scrutinyite-type SnO2: calculated and measured properties

Bulk modulus: calculated: optB88-vdW 152.9 GPa; rigid-ion Morse (force field) 208.4 GPa; r²SCAN+rVV10 204 GPa; r2SCAN 200 GPa; vdW-DF 139.9 GPa; PET-OMat-S+D3(BJ) (machine-learned potential) 175.1 GPa; PET-OMat-S (machine-learned potential) 166.7 GPa; PBE 167.8 GPa; PBEsol 182.5 GPa; MACE-MPA-0 (machine-learned potential) 175.9 GPa | measured: 199 GPa (powder, X-ray diffraction in a diamond anvil cell); 208 GPa (powder, X-ray diffraction in a diamond anvil cell)